Computed values

1. cubic cesium hexafluorosilicate (Cs<sub>2</sub>SiF<sub>6</sub>) in Fm-3m, cubic, -2% strain applied along the [111] axis: PBEsol unit-cell edge length a 8.833 Å, D<sub>calc</sub> 3.933 g/cm^3, mean nearest-neighbour (NN) spacing 2.024 Å, distance from fluorine to the closest atom in its first coordination shell 1.708 Å, longest F–neighbour distance in the first coordination sphere 1.708 Å, avg. transverse strain ε<sub>T</sub> 0.691 % [expt.: unstrained Cs2SiF6 (K2PtCl6 type, Fm-3m): a = 8.88 Å]
2. Ga2SeS in P-6m2, at 2 GPa: PBE+D3(BJ) unit-cell edge length a 3.638 Å, length of lattice vector c 15.21 Å, D<sub>calc</sub> 4.770 g/cm^3, mean nearest-neighbour (NN) spacing 2.388 Å, distance from selenium to the closest atom in its first coordination shell 2.433 Å, longest Se–neighbour distance in the first coordination sphere 2.433 Å
3. Ba2SrTi3O9 in Cmmm: PBE unit-cell edge length a 5.649 Å, cell parameter along the b axis 16.93 Å, length of lattice vector c 3.991 Å, D<sub>calc</sub> 5.654 g/cm^3, mean nearest-neighbour (NN) spacing 2.154 Å, distance from barium to the closest atom in its first coordination shell 2.821 Å
4. orthorhombic TaNb<sub>2</sub>N<sub>3</sub> in Immm, orthorhombic: r2SCAN unit-cell edge length a 3.111 Å, cell parameter along the b axis 4.400 Å, length of lattice vector c 9.431 Å, D<sub>calc</sub> 10.52 g/cm^3, mean nearest-neighbour (NN) spacing 2.174 Å
5. monoclinic Ag<sub>4</sub>CoO<sub>3</sub> in Cc, monoclinic: PBE+U unit-cell edge length a 10.92 Å, cell parameter along the b axis 5.757 Å, length of lattice vector c 8.514 Å, ∠(a, c) of the conventional cell 115.9 degrees
6. Ga2Si2O7 in Fd-3m, at 6 GPa: PBEsol unit-cell edge length a 9.074 Å, D<sub>calc</sub> 5.470 g/cm^3, mean nearest-neighbour (NN) spacing 1.809 Å
7. orthorhombic Hf<sub>3</sub>MoN<sub>4</sub> in Pmn2<sub>1</sub>, orthorhombic, +2.4% strain applied along the [001] axis: LDA unit-cell edge length a 5.678 Å, cell parameter along the b axis 5.927 Å, length of lattice vector c 5.280 Å, D<sub>calc</sub> 12.85 g/cm^3, mean nearest-neighbour (NN) spacing 2.211 Å, distance from molybdenum to the closest atom in its first coordination shell 2.199 Å
8. BaSrTi2O6 in Imm2: PBE unit-cell edge length a 5.694 Å, cell parameter along the b axis 7.924 Å, length of lattice vector c 5.732 Å, D<sub>calc</sub> 5.351 g/cm^3, mean nearest-neighbour (NN) spacing 2.061 Å
9. trigonal Zn<sub>4</sub>S<sub>3</sub>Se in P3m1, trigonal, under 4.5 GPa: PBEsol unit-cell edge length a 3.766 Å, length of lattice vector c 12.36 Å, D<sub>calc</sub> 4.778 g/cm^3, mean nearest-neighbour (NN) spacing 2.294 Å, distance from sulfur to the closest atom in its first coordination shell 2.274 Å, longest S–neighbour distance in the first coordination sphere 2.296 Å
10. orthorhombic Sr<sub>3</sub>Ir<sub>2</sub>O<sub>7</sub> in Ccce, orthorhombic: r2SCAN unit-cell edge length a 5.504 Å, cell parameter along the b axis 20.95 Å, length of lattice vector c 5.504 Å, D<sub>calc</sub> 7.947 g/cm^3, mean nearest-neighbour (NN) spacing 2.118 Å, distance from oxygen to the closest atom in its first coordination shell 1.998 Å [expt.: a = 5.511, b = 5.512, c = 20.883 Å (orthorhombic Ruddlesden-Popper n=2, Bbeb, single crystal, 295 K, Bbeb setting, synchrotron single-crystal x-ray diffraction, on the paper's own axes)]
11. MgPbO<sub>2</sub>, 2D form: PBEsol unit-cell edge length a 3.969 Å, mean nearest-neighbour (NN) spacing 2.131 Å, thickness between the outermost atoms 10.74 Å, distance from oxygen to the closest atom in its first coordination shell 1.986 Å, longest O–neighbour distance in the first coordination sphere 2.318 Å
12. monoclinic Ta<sub>5</sub>NbN<sub>6</sub> in Cm, monoclinic, +3% strain applied along the [100] axis: PBEsol unit-cell edge length a 10.36 Å, cell parameter along the b axis 5.764 Å, length of lattice vector c 5.184 Å, D<sub>calc</sub> 13.14 g/cm^3, mean nearest-neighbour (NN) spacing 2.082 Å, distance from niobium to the closest atom in its first coordination shell 2.164 Å
13. B2 AuZn in Pm-3m, at 4 GPa: PBEsol unit-cell edge length a 3.102 Å, D<sub>calc</sub> 14.60 g/cm^3, mean nearest-neighbour (NN) spacing 2.686 Å, distance from zinc to the closest atom in its first coordination shell 2.686 Å, longest Zn–neighbour distance in the first coordination sphere 2.686 Å, dilatation ΔV/V -2.598 % [expt.: AuZn (CsCl type (B2), Pm-3m) at ambient pressure: a = 3.152 Å]
14. orthorhombic CoNi<sub>3</sub> in Cmmm, orthorhombic: PBEsol unit-cell edge length a 4.891 Å, cell parameter along the b axis 6.960 Å, length of lattice vector c 2.437 Å, D<sub>calc</sub> 9.408 g/cm^3, mean nearest-neighbour (NN) spacing 2.437 Å, closest interatomic contact involving nickel 2.437 Å
15. rhombohedral Ge<sub>2</sub>Bi<sub>2</sub>Te<sub>5</sub> in R3m, rhombohedral, (0001) in-plane biaxial strain of +2%: rev-vdW-DF2 unit-cell edge length a 4.373 Å, length of lattice vector c 53.06 Å, D<sub>calc</sub> 6.808 g/cm^3, mean nearest-neighbour (NN) spacing 3.010 Å, distance from germanium to the closest atom in its first coordination shell 2.876 Å, longest Ge–neighbour distance in the first coordination sphere 2.883 Å [expt.: unstrained Ge2Bi2Te5 (trigonal, P-3m1): density = 7.244 g/cm³ (from X-ray cell)]
16. monoclinic PtHgO<sub>2</sub> in P2<sub>1</sub>/c, monoclinic, -1% strain applied along the [010] axis: PBEsol unit-cell edge length a 5.040 Å, cell parameter along the b axis 4.419 Å, length of lattice vector c 5.428 Å, D<sub>calc</sub> 11.96 g/cm^3, mean nearest-neighbour (NN) spacing 2.030 Å, distance from oxygen to the closest atom in its first coordination shell 1.993 Å
17. tetragonal Mo2B in I4/mcm, +1% biaxial strain in the (001) plane: r2SCAN unit-cell edge length a 5.601 Å, length of lattice vector c 4.715 Å, D<sub>calc</sub> 9.103 g/cm^3, mean nearest-neighbour (NN) spacing 2.380 Å, distance from molybdenum to the closest atom in its first coordination shell 2.391 Å, longest Mo–neighbour distance in the first coordination sphere 3.027 Å [expt.: unstrained Mo2B (C16, I4/mcm): a = 5.55, c = 4.75 Å; unstrained Mo2B (I4/mcm): density = 9.254 g/cm³ (X-ray density)]
18. orthorhombic RuCoCuAl<sub>3</sub> in Amm2, orthorhombic: PBE unit-cell edge length a 3.006 Å, cell parameter along the b axis 4.135 Å, length of lattice vector c 12.47 Å, D<sub>calc</sub> 6.520 g/cm^3, mean nearest-neighbour (NN) spacing 2.524 Å, distance from copper to the closest atom in its first coordination shell 2.557 Å
19. VPtS4 in P2/m, at 6 GPa: PBEsol unit-cell edge length a 4.842 Å, cell parameter along the b axis 3.341 Å, length of lattice vector c 5.894 Å, D<sub>calc</sub> 6.517 g/cm^3, mean nearest-neighbour (NN) spacing 2.344 Å
20. Cs2HgBiF6 in Fm-3m, at 3 GPa: PBEsol unit-cell edge length a 9.354 Å, D<sub>calc</sub> 6.406 g/cm^3, mean nearest-neighbour (NN) spacing 2.463 Å, distance from cesium to the closest atom in its first coordination shell 3.309 Å, longest Cs–neighbour distance in the first coordination sphere 3.309 Å, dilatation ΔV/V -6.559 %
21. D022 titanium trialuminide, under 6 GPa: PBEsol unit-cell edge length a 3.755 Å, length of lattice vector c 8.412 Å, D<sub>calc</sub> 3.606 g/cm^3, mean nearest-neighbour (NN) spacing 2.656 Å, distance from titanium to the closest atom in its first coordination shell 2.656 Å, longest Ti–neighbour distance in the first coordination sphere 2.819 Å [expt.: TiAl3 (tetragonal, I4/mmm) at ambient pressure: a = 3.848 Å; TiAl3 (I4/mmm) at ambient pressure: density = 3.4 g/cm³]
22. orthorhombic HfTiSiGe in Pmm2, orthorhombic: PBE unit-cell edge length a 3.808 Å, cell parameter along the b axis 7.508 Å, length of lattice vector c 4.758 Å, D<sub>calc</sub> 7.987 g/cm^3, mean nearest-neighbour (NN) spacing 2.645 Å
23. Mg2CdZnO4 in P3m1: LDA unit-cell edge length a 3.286 Å, length of lattice vector c 10.67 Å, D<sub>calc</sub> 4.833 g/cm^3, mean nearest-neighbour (NN) spacing 1.971 Å, distance from zinc to the closest atom in its first coordination shell 1.938 Å, longest Zn–neighbour distance in the first coordination sphere 1.987 Å
24. spinel MgTi<sub>2</sub>O<sub>4</sub>, under 2.5 GPa: r2SCAN unit-cell edge length a 8.426 Å, D<sub>calc</sub> 4.087 g/cm^3, mean nearest-neighbour (NN) spacing 1.968 Å, distance from titanium to the closest atom in its first coordination shell 2.043 Å, longest Ti–neighbour distance in the first coordination sphere 2.043 Å, dilatation ΔV/V -1.284 % [expt.: MgTi2O4 (spinel, Fd-3m) at ambient pressure: a = 8.474 Å (normal spinel), density = 4.05 g/cm³ (pycnometry)]